How well do first-principles methods describe quaternary Heusler CrFeCoGa (F-43m)?

### Net moment
| source | value | notes |
|---|---|---|
| experiment | 0.5175 μB | saturation moment per atom, cubic quaternary Heusler, LiMgPdSn type, 8 K, magnetisation isotherm |
| DFT-r2SCAN | 0.5 μB/atom | calculated |
| DFT (LDA) | 0.505 μB/atom | calculated |
| DFT-PBEsol | 0.503 μB/atom | calculated |